Relaxed structures from a DFT study of C on S's site in Sb2S3 (Pnma)

They can include metastable forms and reference structures, such as a clean host or a free molecule. Learned potentials proposed many of the starting structures, and made any amorphous part.

A periodic cell (CS35Sb24, charge +1, atomic moments summing to 0.6 μB), relaxed in r2SCAN+rVV10 with forces of up to 0.41 eV/Å left:
60
Lattice="0 0 -11.2231 0 -11.4668 0 -11.522 0 0" pbc="T T T"
C -11.187 -8.861 -10.945
Sb -1.241 -7.308 -10.576
Sb -5.421 -6.808 -10.581
Sb -9.218 -6.569 -10.506
S -5.829 -1.382 -10.183
S -2.035 -1.475 -10.144
S -9.625 -1.412 -10.1
S -9.828 -8.99 -9.907
S -5.755 -9.1 -9.596
S -2.029 -9.27 -9.251
Sb -0.062 -2.555 -8.891
Sb -7.704 -2.516 -8.89
Sb -3.946 -2.549 -8.914
S -3.737 -6.196 -8.817
S -11.409 -6.251 -8.737
S -7.592 -6.169 -8.725
Sb -3.812 -8.263 -7.484
S -3.914 -0.526 -7.367
S -0.065 -0.538 -7.376
S -7.703 -0.504 -7.342
Sb -11.448 -8.283 -7.161
Sb -7.709 -8.185 -7.077
S -9.644 -3.431 -6.616
S -1.98 -3.439 -6.605
S -5.792 -3.424 -6.538
S -1.885 -7.221 -6.021
S -5.874 -7.099 -5.925
S -9.625 -7.074 -5.845
Sb -1.977 -1.16 -5.659
Sb -9.641 -1.179 -5.626
Sb -5.817 -1.147 -5.593
Sb -7.696 -4.53 -4.842
Sb -3.878 -4.54 -4.848
Sb -0.032 -4.522 -4.84
S -0.026 -10.026 -4.701
S -7.772 -9.868 -4.553
S -3.814 -9.926 -4.557
S -0.047 -2.262 -3.853
S -7.736 -2.257 -3.844
S -3.888 -2.298 -3.816
Sb -1.88 -8.792 -3.528
Sb -9.689 -8.836 -3.37
Sb -5.725 -8.763 -3.258
S -9.641 -5.163 -3.079
S -5.805 -5.19 -3.086
S -1.944 -5.19 -3.093
S -9.609 -10.98 -1.93
S -1.938 -10.838 -1.902
S -5.801 -10.891 -1.849
Sb -5.749 -3.155 -1.605
Sb -1.934 -3.179 -1.575
Sb -9.646 -3.15 -1.585
S -7.687 -7.952 -1.145
S -3.834 -8.023 -1.093
Sb -0.063 -10.908 -0.322
S -3.871 -4.269 -0.308
S -0.019 -4.26 -0.295
S -7.724 -4.229 -0.283
Sb -7.712 -10.237 -0.182
Sb -3.941 -10.243 -0.006

A periodic cell (CS35Sb24, charge +4), relaxed in r2SCAN+rVV10 with forces of up to 0.20 eV/Å left:
60
Lattice="0 0 -11.2231 0 -11.4668 0 -11.522 0 0" pbc="T T T"
Sb -7.668 -10.225 -11.181
Sb -3.926 -10.244 -11.178
Sb -5.811 -6.871 -10.745
Sb -9.583 -6.775 -10.364
Sb -2.01 -6.8 -10.387
S -9.732 -1.479 -10.203
S -1.801 -1.501 -10.21
Sb -0.018 -11.007 -10.07
S -5.757 -1.383 -10.142
S -5.795 -9.175 -9.619
S -9.574 -9.092 -9.486
S -1.989 -9.095 -9.458
S -7.714 -6.233 -8.784
S -3.857 -6.22 -8.789
Sb -11.507 -2.724 -8.768
Sb -7.613 -2.432 -8.761
Sb -3.9 -2.445 -8.765
S -0.018 -6.16 -8.678
S -7.73 -0.383 -7.361
S -3.758 -0.395 -7.368
Sb -0.001 -8.293 -7.316
S -11.509 -0.654 -7.307
Sb -7.649 -8.274 -7.174
Sb -3.893 -8.263 -7.218
S -5.748 -3.262 -6.798
S -9.56 -3.419 -6.604
S -1.917 -3.424 -6.599
S -9.592 -7.146 -5.976
S -5.771 -7.062 -6.031
S -1.937 -7.146 -6.01
Sb -9.553 -1.162 -5.563
Sb -1.932 -1.165 -5.561
Sb -5.736 -1.068 -5.641
S -0.055 -9.939 -4.857
Sb -11.492 -4.505 -4.898
Sb -7.636 -4.538 -4.789
Sb -3.817 -4.545 -4.791
S -7.788 -9.927 -4.468
S -3.792 -9.909 -4.492
S -7.59 -2.232 -3.91
S -3.895 -2.238 -3.919
S -11.499 -2.283 -3.85
Sb -9.74 -8.663 -3.695
Sb -1.858 -8.606 -3.73
Sb -5.773 -8.82 -3.16
S -9.517 -5.172 -3.145
S -5.73 -5.194 -3.053
S -1.945 -5.169 -3.143
S -5.774 -10.908 -1.767
S -10.027 -10.703 -1.826
S -1.543 -10.61 -1.785
Sb -9.558 -3.17 -1.576
Sb -1.876 -3.157 -1.576
Sb -5.716 -3.177 -1.505
C -0.026 -10.793 -1.102
S -7.713 -7.995 -1.063
S -3.849 -8.015 -1.051
S -11.48 -4.337 -0.424
S -7.652 -4.266 -0.269
S -3.765 -4.258 -0.275

A periodic cell (CS35Sb24, charge +3, atomic moments summing to 0.5 μB), relaxed in r2SCAN+rVV10 with forces of up to 0.19 eV/Å left:
60
Lattice="0 0 -11.2231 0 -11.4668 0 -11.522 0 0" pbc="T T T"
Sb -5.795 -6.892 -10.756
Sb -9.605 -6.755 -10.376
Sb -1.972 -6.777 -10.386
S -9.682 -1.454 -10.18
S -1.853 -1.472 -10.186
S -5.763 -1.366 -10.152
Sb -0.025 -10.855 -10.136
S -5.787 -9.19 -9.671
S -9.575 -9.092 -9.546
S -1.987 -9.099 -9.523
S -7.725 -6.238 -8.81
S -3.826 -6.233 -8.795
Sb -11.512 -2.654 -8.792
Sb -7.632 -2.434 -8.8
Sb -3.89 -2.445 -8.802
S -0.018 -6.159 -8.675
S -7.72 -0.407 -7.351
S -3.779 -0.417 -7.356
S -11.512 -0.621 -7.292
Sb -11.517 -8.271 -7.21
Sb -7.67 -8.262 -7.171
Sb -3.853 -8.259 -7.185
S -5.745 -3.297 -6.72
S -9.568 -3.418 -6.594
S -1.917 -3.419 -6.589
S -1.927 -7.151 -5.954
S -9.589 -7.136 -5.955
S -5.768 -7.064 -6.045
Sb -9.57 -1.162 -5.56
Sb -1.923 -1.162 -5.554
Sb -5.741 -1.088 -5.625
Sb -11.494 -4.52 -4.873
S -0.04 -9.937 -4.841
Sb -7.641 -4.524 -4.798
Sb -3.813 -4.529 -4.801
S -7.796 -9.923 -4.475
S -3.788 -9.906 -4.502
S -7.611 -2.237 -3.881
S -3.877 -2.239 -3.886
S -11.506 -2.286 -3.845
Sb -9.747 -8.77 -3.528
Sb -1.844 -8.757 -3.533
Sb -5.78 -8.802 -3.194
S -9.535 -5.151 -3.124
S -5.731 -5.188 -3.057
S -1.935 -5.157 -3.122
S -10.019 -10.83 -1.881
S -1.57 -10.842 -1.892
S -5.773 -10.898 -1.821
Sb -9.56 -3.138 -1.573
Sb -1.883 -3.137 -1.573
Sb -5.721 -3.174 -1.515
C -0.038 -10.699 -1.09
S -7.705 -7.975 -1.105
S -3.848 -7.99 -1.106
S -11.48 -4.283 -0.387
S -7.657 -4.256 -0.276
S -3.774 -4.25 -0.275
Sb -3.887 -10.24 -0.055
Sb -7.687 -10.221 -0.036

A periodic cell (CS35Sb24, charge +6), relaxed in r2SCAN+rVV10 with forces of up to 0.13 eV/Å left:
60
Lattice="0 0 -11.2231 0 -11.4668 0 -11.522 0 0" pbc="T T T"
Sb -7.62 -10.319 -11.119
Sb -3.986 -10.336 -11.116
Sb -5.803 -6.937 -10.711
Sb -9.68 -6.959 -10.363
Sb -1.907 -6.977 -10.377
S -1.826 -1.466 -10.27
S -9.732 -1.441 -10.257
S -5.749 -1.418 -10.178
Sb -0.022 -11.046 -9.984
S -5.794 -9.238 -9.548
S -9.66 -9.304 -9.394
S -1.9 -9.299 -9.363
S -7.826 -6.366 -8.817
S -3.74 -6.348 -8.822
Sb -11.511 -2.719 -8.834
Sb -7.629 -2.454 -8.758
Sb -3.871 -2.462 -8.777
S -0.023 -6.228 -8.642
S -0.015 -0.443 -7.601
S -3.782 -0.367 -7.433
S -7.712 -0.35 -7.43
Sb -0.004 -8.319 -7.2
Sb -7.64 -8.327 -7.101
Sb -3.896 -8.313 -7.146
S -5.76 -3.207 -6.838
S -9.614 -3.305 -6.715
S -1.869 -3.32 -6.692
S -5.766 -7.049 -6.064
S -9.566 -7.109 -5.932
S -1.952 -7.131 -5.949
Sb -5.746 -0.966 -5.746
Sb -9.486 -1.11 -5.569
Sb -2.011 -1.109 -5.584
Sb -11.494 -4.422 -4.913
Sb -7.639 -4.46 -4.841
Sb -3.817 -4.469 -4.842
S -0.036 -9.891 -4.731
S -3.782 -9.913 -4.453
S -7.796 -9.899 -4.431
S -7.648 -2.109 -3.999
S -3.846 -2.118 -4.007
S -11.496 -2.209 -3.866
Sb -9.698 -8.525 -3.708
Sb -1.887 -8.532 -3.713
S -9.508 -5.124 -3.193
S -5.734 -5.055 -3.166
S -1.95 -5.128 -3.204
Sb -5.77 -8.833 -3.085
S -5.781 -10.955 -1.743
S -10.029 -10.719 -1.72
S -1.541 -10.683 -1.694
Sb -9.556 -3.169 -1.568
Sb -1.869 -3.159 -1.579
Sb -5.713 -3.14 -1.392
C -0.02 -10.727 -1.097
S -7.702 -8.079 -0.986
S -3.858 -8.094 -0.984
S -11.476 -4.341 -0.412
S -7.634 -4.312 -0.281
S -3.767 -4.298 -0.294

A periodic cell (CS35Sb24, charge +5, atomic moments summing to 0.7 μB), relaxed in r2SCAN+rVV10 with forces of up to 0.16 eV/Å left:
60
Lattice="0 0 -11.2231 0 -11.4668 0 -11.522 0 0" pbc="T T T"
Sb -7.641 -10.286 -11.157
Sb -3.946 -10.3 -11.155
Sb -5.809 -6.913 -10.731
Sb -9.637 -6.889 -10.367
Sb -1.957 -6.901 -10.385
S -9.739 -1.461 -10.231
S -1.814 -1.486 -10.237
S -5.757 -1.406 -10.166
Sb -0.022 -11.047 -10.047
S -5.794 -9.215 -9.592
S -9.62 -9.216 -9.433
S -1.947 -9.21 -9.412
S -7.775 -6.305 -8.81
S -3.799 -6.289 -8.812
Sb -11.509 -2.73 -8.777
Sb -3.89 -2.454 -8.773
Sb -7.62 -2.444 -8.76
S -0.024 -6.199 -8.664
S -0.001 -0.562 -7.444
S -7.725 -0.367 -7.402
S -3.772 -0.382 -7.406
Sb -0.004 -8.311 -7.262
Sb -3.894 -8.294 -7.181
Sb -7.644 -8.306 -7.145
S -5.759 -3.238 -6.829
S -9.59 -3.363 -6.67
S -1.894 -3.373 -6.656
S -5.771 -7.058 -6.052
S -9.58 -7.132 -5.962
S -1.945 -7.146 -5.977
Sb -5.743 -1.027 -5.687
Sb -9.525 -1.13 -5.582
Sb -1.965 -1.13 -5.59
Sb -11.498 -4.465 -4.906
S -0.044 -9.923 -4.804
Sb -7.641 -4.502 -4.815
Sb -3.823 -4.507 -4.82
S -7.793 -9.915 -4.458
S -3.79 -9.913 -4.478
S -7.623 -2.173 -3.966
S -3.874 -2.18 -3.974
S -11.501 -2.246 -3.868
Sb -9.721 -8.597 -3.711
Sb -1.87 -8.586 -3.716
S -9.517 -5.152 -3.172
S -1.952 -5.149 -3.181
Sb -5.773 -8.829 -3.124
S -5.735 -5.13 -3.113
S -5.777 -10.937 -1.762
S -10.033 -10.686 -1.779
S -1.549 -10.663 -1.759
Sb -9.563 -3.172 -1.576
Sb -1.873 -3.158 -1.583
Sb -5.719 -3.163 -1.447
C -0.029 -10.768 -1.106
S -3.853 -8.063 -1.022
S -7.711 -8.048 -1.026
S -11.48 -4.345 -0.428
S -7.65 -4.294 -0.28
S -3.767 -4.283 -0.292

A periodic cell (CS35Sb24, charge -2), relaxed in r2SCAN+rVV10:
60
Lattice="0 0 -11.2231 0 -11.4668 0 -11.522 0 0" pbc="T T T"
Sb -0.007 -10.23 -11.197
Sb -5.764 -6.962 -10.528
Sb -9.852 -6.767 -10.195
Sb -1.651 -6.747 -10.191
S -9.63 -1.499 -10.157
S -5.78 -1.46 -10.158
S -1.931 -1.502 -10.152
S -9.553 -9.198 -9.517
S -5.762 -9.174 -9.471
S -1.975 -9.187 -9.525
C -11.516 -6.494 -8.873
Sb -7.693 -2.576 -8.904
Sb -3.861 -2.579 -8.901
Sb -0.016 -2.633 -8.882
S -7.68 -6.221 -8.696
S -3.84 -6.215 -8.7
Sb -11.51 -8.04 -7.418
S -0.009 -0.563 -7.405
S -7.691 -0.545 -7.393
S -3.851 -0.546 -7.392
Sb -7.683 -8.208 -7.139
Sb -3.815 -8.196 -7.146
S -9.6 -3.441 -6.613
S -5.761 -3.434 -6.61
S -1.921 -3.442 -6.612
S -9.585 -7.091 -5.939
S -5.747 -7.128 -5.89
S -1.908 -7.087 -5.94
Sb -9.618 -1.152 -5.639
Sb -5.772 -1.159 -5.619
Sb -1.93 -1.151 -5.638
Sb -11.512 -4.557 -4.868
Sb -7.677 -4.566 -4.87
Sb -3.828 -4.568 -4.872
S -7.727 -10.032 -4.597
S -3.832 -10.04 -4.588
S -0.013 -10.086 -4.54
S -7.684 -2.286 -3.883
S -3.838 -2.284 -3.887
S -0.001 -2.287 -3.884
Sb -9.635 -8.983 -3.279
Sb -1.912 -8.992 -3.274
Sb -5.773 -8.983 -3.182
S -9.59 -5.196 -3.112
S -5.752 -5.189 -3.108
S -1.915 -5.193 -3.115
S -5.77 -11.054 -1.803
S -9.592 -10.991 -1.76
S -1.939 -10.996 -1.753
Sb -9.565 -3.18 -1.585
Sb -5.743 -3.165 -1.584
Sb -1.915 -3.184 -1.578
S -7.633 -8.077 -1.088
S -3.902 -8.085 -1.093
S -0.005 -8.057 -1.089
S -11.495 -4.297 -0.343
S -7.645 -4.293 -0.336
S -3.833 -4.294 -0.335
Sb -7.704 -10.278 -0.024
Sb -3.828 -10.278 -0.008

A periodic cell (CS35Sb24), relaxed in r2SCAN+rVV10:
60
Lattice="0 0 -11.2231 0 -11.4668 0 -11.522 0 0" pbc="T T T"
Sb -3.882 -10.258 -11.136
Sb -5.518 -6.875 -10.496
Sb -1.344 -7.131 -10.394
Sb -9.392 -6.548 -10.305
S -1.957 -1.469 -10.15
S -9.666 -1.414 -10.121
S -5.811 -1.402 -10.14
S -1.949 -9.383 -9.536
S -5.767 -9.129 -9.499
S -9.956 -8.858 -9.472
C -11.042 -7.388 -9.104
Sb -7.722 -2.501 -8.868
Sb -3.898 -2.532 -8.871
Sb -0.038 -2.536 -8.852
S -3.82 -6.208 -8.747
S -7.603 -6.152 -8.629
S -3.875 -0.514 -7.353
Sb -3.84 -8.185 -7.259
S -7.712 -0.492 -7.341
S -0.039 -0.532 -7.343
Sb -11.49 -8.319 -7.128
Sb -7.694 -8.233 -7.127
S -9.617 -3.425 -6.574
S -5.78 -3.418 -6.575
S -1.959 -3.421 -6.568
S -1.869 -7.026 -6.089
S -9.626 -7.11 -5.913
S -5.766 -7.146 -5.914
Sb -9.63 -1.161 -5.582
Sb -5.787 -1.143 -5.604
Sb -1.953 -1.147 -5.584
Sb -7.697 -4.534 -4.821
Sb -3.861 -4.542 -4.837
Sb -0.026 -4.53 -4.822
S -3.886 -10.035 -4.563
S -7.733 -9.929 -4.635
S -0.059 -10.07 -4.524
S -7.713 -2.272 -3.83
S -3.859 -2.283 -3.828
S -0.032 -2.266 -3.838
Sb -1.961 -8.969 -3.288
Sb -9.629 -8.884 -3.349
Sb -5.776 -8.865 -3.261
S -9.615 -5.183 -3.073
S -5.783 -5.172 -3.073
S -1.932 -5.229 -3.089
S -9.603 -10.985 -1.893
S -5.866 -10.977 -1.832
S -2.006 -11.009 -1.798
Sb -5.728 -3.144 -1.557
Sb -9.612 -3.179 -1.545
Sb -1.915 -3.244 -1.536
S -7.687 -8.01 -1.212
S -0.042 -8.133 -1.11
S -3.863 -8.058 -1.037
Sb -7.69 -10.238 -0.259
S -11.503 -4.351 -0.265
S -3.85 -4.303 -0.284
S -7.665 -4.211 -0.283
Sb -0.051 -10.433 -0.163

A periodic cell (CS35Sb24, charge +2), relaxed in r2SCAN+rVV10 with forces of up to 0.13 eV/Å left:
60
Lattice="0 0 -11.2231 0 -11.4668 0 -11.522 0 0" pbc="T T T"
Sb -7.742 -10.251 -11.152
Sb -5.48 -6.94 -10.395
Sb -9.202 -6.846 -10.449
S -5.754 -1.388 -10.17
S -9.607 -1.384 -10.143
S -1.936 -1.415 -10.145
S -5.658 -9.219 -9.482
S -9.584 -9.089 -9.455
C -1.973 -7.472 -9.309
S -1.962 -9.246 -9.134
Sb -7.679 -2.477 -8.879
Sb -3.849 -2.531 -8.907
Sb -0.005 -2.497 -8.875
S -3.4 -6.57 -8.673
S -7.508 -6.234 -8.65
Sb -0.337 -8.004 -7.639
S -11.517 -0.498 -7.357
S -3.837 -0.538 -7.352
S -7.667 -0.486 -7.348
Sb -7.695 -8.279 -7.135
Sb -3.91 -8.532 -6.891
S -9.58 -3.435 -6.595
S -5.748 -3.448 -6.591
S -1.909 -3.429 -6.596
S -1.978 -7.313 -5.858
S -9.473 -7.158 -5.881
S -5.719 -7.153 -5.882
Sb -9.587 -1.169 -5.602
Sb -5.76 -1.184 -5.616
Sb -1.9 -1.17 -5.627
Sb -7.699 -4.552 -4.837
Sb -11.494 -4.55 -4.818
Sb -3.858 -4.532 -4.839
S -11.452 -10.024 -4.609
S -3.888 -10.065 -4.487
S -7.648 -10.03 -4.522
S -11.509 -2.28 -3.86
S -7.683 -2.271 -3.859
S -3.835 -2.281 -3.83
Sb -9.586 -8.711 -3.602
Sb -5.765 -8.824 -3.381
Sb -1.82 -8.983 -3.317
S -9.591 -5.166 -3.067
S -5.748 -5.192 -3.077
S -1.888 -5.184 -3.083
S -1.877 -10.991 -1.792
S -9.567 -10.788 -1.753
S -5.783 -10.828 -1.71
Sb -5.752 -3.173 -1.588
Sb -1.891 -3.127 -1.596
Sb -9.536 -3.139 -1.545
S -11.476 -8.032 -1.051
S -3.721 -8.032 -0.935
S -7.622 -7.879 -0.873
S -7.663 -4.284 -0.26
S -11.467 -4.203 -0.273
S -3.827 -4.217 -0.301
Sb -11.445 -10.37 -0.102
Sb -1.742 -6.617 -0.09
Sb -3.921 -10.407 -0.009

A periodic cell (CS35Sb24, charge +4), relaxed in r2SCAN+rVV10 with forces of up to 0.24 eV/Å left:
60
Lattice="0 0 -11.2231 0 -11.4668 0 -11.522 0 0" pbc="T T T"
Sb -7.57 -10.175 -11.101
Sb -9.179 -6.71 -10.483
Sb -5.327 -6.969 -10.426
S -5.84 -1.36 -10.195
S -9.685 -1.344 -10.172
S -1.986 -1.369 -10.095
S -5.603 -9.213 -9.459
S -1.882 -9.361 -9.4
S -9.617 -8.929 -9.447
Sb -7.756 -2.512 -9.052
S -2.938 -6.556 -8.863
Sb -3.905 -2.509 -8.907
Sb -0.062 -2.492 -8.856
C -1.808 -7.788 -8.813
S -7.465 -6.142 -8.717
Sb -7.757 -8.202 -7.317
S -7.723 -0.59 -7.325
S -11.521 -0.522 -7.292
S -3.94 -0.532 -7.317
Sb -0.175 -8.414 -7.161
Sb -3.875 -8.605 -6.625
S -1.968 -3.428 -6.646
S -9.647 -3.51 -6.495
S -5.795 -3.534 -6.514
S -9.744 -7.053 -6.165
S -5.709 -7.133 -5.927
S -1.937 -7.299 -5.673
Sb -9.632 -1.187 -5.583
Sb -5.838 -1.194 -5.636
Sb -1.962 -1.218 -5.6
Sb -11.465 -4.526 -4.888
Sb -4.008 -4.536 -4.911
Sb -7.737 -4.629 -4.776
S -11.427 -10.046 -4.553
S -7.652 -10.024 -4.629
S -3.935 -10.065 -4.473
S -3.839 -2.339 -3.774
S -0.074 -2.305 -3.814
S -7.722 -2.372 -3.749
Sb -9.527 -8.8 -3.493
Sb -5.848 -8.865 -3.283
Sb -1.777 -8.934 -3.275
S -9.663 -5.215 -3.065
S -5.77 -5.244 -3.068
S -1.913 -5.263 -2.865
S -1.818 -10.998 -1.791
S -9.492 -10.749 -1.804
S -5.818 -10.853 -1.706
Sb -5.759 -3.185 -1.641
Sb -9.573 -3.135 -1.648
Sb -1.955 -3.007 -1.609
S -11.376 -7.911 -1.298
S -3.781 -8.039 -1.071
S -7.516 -7.805 -0.839
Sb -1.69 -6.236 -0.564
S -7.7 -4.232 -0.302
Sb -11.367 -10.199 -0.213
S -3.804 -4.213 -0.24
S -0.031 -4.169 -0.226
Sb -3.781 -10.342 -0.026

A periodic cell (CS35Sb24, charge -1, atomic moments summing to 0.5 μB), relaxed in r2SCAN+rVV10 with forces of up to 0.10 eV/Å left:
60
Lattice="0 0 -11.2231 0 -11.4668 0 -11.522 0 0" pbc="T T T"
Sb -3.867 -10.263 -11.174
Sb -5.585 -6.896 -10.511
Sb -1.199 -7.087 -10.419
S -9.672 -1.493 -10.176
S -5.824 -1.453 -10.185
S -1.982 -1.485 -10.188
S -1.892 -9.3 -9.504
S -5.79 -9.14 -9.517
S -9.859 -8.85 -9.432
Sb -9.717 -5.539 -9.32
C -10.857 -7.372 -9.174
Sb -3.9 -2.567 -8.914
Sb -0.053 -2.55 -8.862
Sb -7.727 -2.524 -8.885
S -3.878 -6.205 -8.764
S -7.49 -6.161 -8.52
S -7.742 -0.503 -7.387
S -3.887 -0.533 -7.405
S -0.032 -0.53 -7.379
Sb -3.821 -8.163 -7.25
Sb -11.446 -8.4 -7.247
Sb -7.684 -8.283 -7.126
S -9.646 -3.391 -6.62
S -5.805 -3.415 -6.642
S -1.957 -3.433 -6.636
S -1.882 -7.063 -6.089
S -9.623 -7.192 -5.936
S -5.746 -7.213 -5.851
Sb -5.774 -1.154 -5.635
Sb -1.972 -1.156 -5.619
Sb -9.64 -1.124 -5.609
Sb -7.683 -4.553 -4.881
Sb -3.855 -4.577 -4.912
Sb -0.026 -4.547 -4.88
S -7.713 -9.988 -4.574
S -3.867 -10.098 -4.533
S -0.067 -10.117 -4.53
S -7.714 -2.291 -3.88
S -3.87 -2.292 -3.928
S -0.05 -2.285 -3.888
Sb -9.615 -8.952 -3.303
Sb -1.954 -9.023 -3.289
Sb -5.782 -8.877 -3.195
S -9.622 -5.214 -3.15
S -1.965 -5.223 -3.155
S -5.776 -5.185 -3.14
S -9.615 -11.006 -1.83
S -5.842 -10.978 -1.746
S -1.977 -11.008 -1.724
Sb -9.605 -3.231 -1.59
Sb -5.77 -3.176 -1.58
Sb -1.961 -3.237 -1.589
S -7.713 -8.013 -1.241
S -11.521 -8.151 -1.095
S -3.856 -8.044 -1.024
S -0.023 -4.382 -0.372
S -7.675 -4.317 -0.357
S -3.873 -4.332 -0.333
Sb -7.71 -10.175 -0.172
Sb 0.001 -10.385 -0.011

A periodic cell (CS35Sb24, charge +1, atomic moments summing to 0.5 μB), relaxed in r2SCAN+rVV10 with forces of up to 0.40 eV/Å left:
60
Lattice="0 0 -11.2231 0 -11.4668 0 -11.522 0 0" pbc="T T T"
Sb -7.734 -10.303 -11.219
Sb -3.75 -10.356 -10.998
Sb -5.538 -6.963 -10.414
Sb -9.24 -6.925 -10.403
S -9.616 -1.433 -10.125
S -5.783 -1.419 -10.139
S -1.941 -1.445 -10.124
S -5.694 -9.252 -9.512
S -9.645 -9.119 -9.403
C -2.024 -7.535 -9.373
S -2.027 -9.34 -9.317
Sb -3.872 -2.567 -8.904
Sb -7.688 -2.538 -8.885
Sb -0.012 -2.549 -8.859
S -3.474 -6.616 -8.753
S -7.493 -6.276 -8.647
Sb -0.344 -7.159 -7.832
S -3.84 -0.56 -7.362
S -11.516 -0.534 -7.362
S -7.678 -0.527 -7.361
Sb -7.621 -8.321 -7.067
Sb -3.83 -8.504 -6.885
S -9.59 -3.456 -6.575
S -5.745 -3.447 -6.588
S -1.912 -3.447 -6.576
S -1.953 -7.156 -5.913
S -5.657 -7.15 -5.91
S -9.315 -7.156 -5.777
Sb -9.597 -1.174 -5.615
Sb -5.767 -1.186 -5.621
Sb -1.9 -1.175 -5.631
Sb -7.701 -4.559 -4.787
Sb -11.492 -4.536 -4.814
Sb -3.862 -4.532 -4.818
S -11.456 -9.972 -4.704
S -7.657 -10.053 -4.574
S -3.85 -10.051 -4.485
S -11.516 -2.273 -3.849
S -7.68 -2.261 -3.839
S -3.835 -2.267 -3.823
Sb -9.58 -8.714 -3.651
Sb -1.77 -9.03 -3.279
Sb -5.783 -8.939 -3.292
S -1.892 -5.168 -3.075
S -9.591 -5.15 -3.042
S -5.748 -5.187 -3.041
S -1.833 -11.011 -1.771
S -9.594 -10.848 -1.766
S -5.852 -10.859 -1.713
Sb -5.762 -3.137 -1.584
Sb -1.887 -3.114 -1.581
Sb -9.531 -3.107 -1.521
S -11.474 -8.042 -1.039
S -3.716 -8.087 -0.948
S -7.685 -7.918 -0.878
S -7.652 -4.264 -0.26
S -11.46 -4.191 -0.281
S -3.835 -4.199 -0.301
Sb -11.421 -10.384 -0.079
Sb -1.794 -6.646 -0.135

A periodic cell (CS35Sb24, charge +3, atomic moments summing to 0.7 μB), relaxed in r2SCAN+rVV10:
60
Lattice="0 0 -11.2231 0 -11.4668 0 -11.522 0 0" pbc="T T T"
Sb -7.777 -10.305 -11.148
Sb -5.533 -6.973 -10.483
Sb -9.216 -6.899 -10.492
S -5.751 -1.426 -10.152
S -9.629 -1.431 -10.106
S -1.927 -1.384 -10.028
S -5.643 -9.233 -9.525
S -9.583 -9.149 -9.502
C -2.058 -7.181 -9.382
S -1.904 -8.959 -9.245
Sb -3.854 -2.557 -8.874
Sb -7.683 -2.532 -8.922
Sb -0.014 -2.516 -8.8
S -3.532 -6.433 -8.726
S -7.52 -6.28 -8.692
Sb -0.378 -7.568 -7.837
S -7.661 -0.562 -7.321
S -11.481 -0.512 -7.267
S -3.868 -0.549 -7.292
Sb -7.654 -8.291 -7.122
Sb -3.875 -8.467 -6.948
S -9.549 -3.493 -6.467
S -5.789 -3.505 -6.477
S -1.912 -3.442 -6.548
S -1.929 -7.233 -5.939
S -5.695 -7.144 -5.91
S -9.372 -7.14 -5.821
Sb -9.614 -1.171 -5.584
Sb -5.726 -1.185 -5.647
Sb -1.902 -1.21 -5.514
Sb -11.519 -4.572 -4.809
Sb -3.904 -4.572 -4.822
S -11.43 -9.983 -4.681
Sb -7.746 -4.647 -4.733
S -3.853 -10.018 -4.573
S -7.629 -10.068 -4.542
S -3.821 -2.334 -3.764
S 0.001 -2.312 -3.812
Sb -9.553 -8.721 -3.646
S -7.712 -2.409 -3.545
Sb -5.744 -8.882 -3.364
Sb -1.78 -8.996 -3.329
S -9.659 -5.286 -3.012
S -5.691 -5.312 -3.017
S -1.887 -5.203 -2.999
S -1.866 -11.001 -1.851
S -5.762 -10.899 -1.755
S -9.593 -10.851 -1.738
Sb -9.479 -3.204 -1.657
Sb -5.736 -3.262 -1.627
Sb -1.886 -3.133 -1.521
S -11.475 -7.99 -1.105
S -3.759 -8.043 -1.026
S -7.645 -7.951 -0.913
Sb -1.739 -6.434 -0.265
S -7.655 -4.282 -0.273
S -3.716 -4.305 -0.201
Sb -3.931 -10.381 -0.091
Sb -11.447 -10.329 -0.137
S -0.098 -4.363 -0.126

A periodic cell (CS35Sb24, charge +6), relaxed in r2SCAN+rVV10 with forces of up to 0.17 eV/Å left:
60
Lattice="0 0 -11.2231 0 -11.4668 0 -11.522 0 0" pbc="T T T"
Sb -7.713 -10.29 -10.989
Sb -5.806 -6.902 -10.649
Sb -9.394 -6.874 -10.424
S -9.579 -1.363 -10.191
S -5.771 -1.35 -10.215
S -1.904 -1.282 -10.111
S -5.645 -9.117 -9.547
S -9.614 -9.124 -9.442
S -1.631 -8.42 -9.306
Sb -7.667 -2.54 -9.064
C -2.578 -7.205 -9.036
Sb -0.006 -2.455 -8.901
Sb -3.818 -2.432 -8.942
S -7.554 -6.255 -8.74
S -3.556 -6.05 -8.665
Sb -7.633 -8.36 -7.293
S -7.653 -0.631 -7.321
S -11.453 -0.518 -7.281
S -3.875 -0.522 -7.292
Sb -11.469 -8.72 -6.677
Sb -3.801 -8.748 -6.621
S -1.892 -3.445 -6.634
S -9.571 -3.559 -6.521
S -5.725 -3.574 -6.515
S -5.662 -7.252 -5.967
S -9.589 -7.217 -6.044
S -1.835 -7.307 -5.829
Sb -9.548 -1.233 -5.607
Sb -5.765 -1.236 -5.629
Sb -1.892 -1.241 -5.573
Sb -11.376 -4.553 -4.924
Sb -3.923 -4.56 -4.912
Sb -7.656 -4.694 -4.758
S -11.401 -10.07 -4.497
S -7.641 -10.106 -4.547
S -3.917 -10.084 -4.464
S -3.777 -2.368 -3.781
S -0.004 -2.351 -3.815
S -7.662 -2.432 -3.748
Sb -9.468 -8.84 -3.391
Sb -5.825 -8.856 -3.336
Sb -1.864 -8.859 -3.189
S -9.605 -5.299 -3.07
S -5.699 -5.301 -3.067
S -1.859 -5.249 -2.884
S -1.869 -10.995 -1.904
S -9.549 -10.856 -1.752
S -5.774 -10.854 -1.7
Sb -9.521 -3.228 -1.671
Sb -5.744 -3.223 -1.677
Sb -1.884 -2.966 -1.65
S -11.463 -7.966 -1.299
S -3.81 -7.98 -1.194
S -7.725 -7.884 -0.859
Sb -1.794 -6.121 -0.578
Sb -11.493 -10.273 -0.282
S -7.645 -4.301 -0.289
S -3.724 -4.169 -0.253
S -0.008 -4.17 -0.217
Sb -3.909 -10.256 -0.122
